First-principles data

When YSc2N3 [P-3m1] (+0.5% biaxial strain in the (0001) plane) is calculated with GGA-PBE, the density of states within about 0.4 eV of the Fermi level is 0.037 states/eV per atom.
When Zn2GeS3 [P3m1] is calculated with rSCAN (remark: doubtful: it includes the strain energy of another functional's geometry), the energy of formation is -0.62 eV per atom.
When Si3N4 [I-43d] (on the lattice of Ge3N4) is calculated with GGA-PBE (remark: without LO-TO splitting), the top optical phonon is 715 cm⁻¹. When unstrained Si3N4 (beta, P63/m) is measured, the highest zone-centre phonon is 1045 cm⁻¹ (ceramic, 300 K, micro-Raman).
We ran r²SCAN on Cs2AuTlI6 [P4/mmm] and found that its volume is 43.8 Å³ per atom.
We ran SevenNet-l3i5 (machine-learned potential) on lithium metaniobate [No. 63] and found that its energy relative to the R3c structure is 106.8 meV/atom.
We ran GGA-PBE on LiAg₂ [No. 227] (-1% equibiaxial strain in (001)) and found that its density is 6.268 g/cm³, its mean distance to the nearest neighbour is 2.892 Å, its shortest distance from Li to its first shell of neighbours is 3.211 Å, its longest distance from Li to its first shell of neighbours is 3.372 Å and its strain normal to the (001) plane is 1.229 %.
We ran GGA-PBEsol on ZnSiCS [No. 156] (lattice fixed to that of CdSiCS) and found that its calculated band gap is 0.53 eV.
When Sn₂CGe [No. 25] is calculated with PET-OMAD-S (machine-learned potential) (remark: without LO-TO splitting), the top optical phonon is 621 cm⁻¹.
When ferrous tantalate [No. 136] (↑↓↑↓ spin stacking of (001) planes) is calculated with GGA-PBEsol, the volume is 11.5 Å³ per atom. As measured, FeTa2O6 (P42/mnm) has a volume of 11.52 Å³/atom (diffraction).
We ran GGA-PBE on K₂NaCl₃ [No. 139] (-2% equibiaxial strain in (001)) and found that its strain normal to the (001) plane is 0.763 %.
When Cu₂Co₂AsSb [No. 99] (+0.75% uniaxial deformation along [110]) is calculated with GGA-PBE, the net moment is 0.09 μB per atom.
When Ga4Cl7 [R-3m] (at 6 GPa) is calculated with r²SCAN, the lattice constant a is 6.485 Å, the lattice constant c is 39.59 Å, the density is 3.641 g/cm³, the mean distance to the nearest neighbour is 2.363 Å, the shortest distance from Cl to its first shell of neighbours is 2.140 Å and the longest distance from Cl to its first shell of neighbours is 2.319 Å.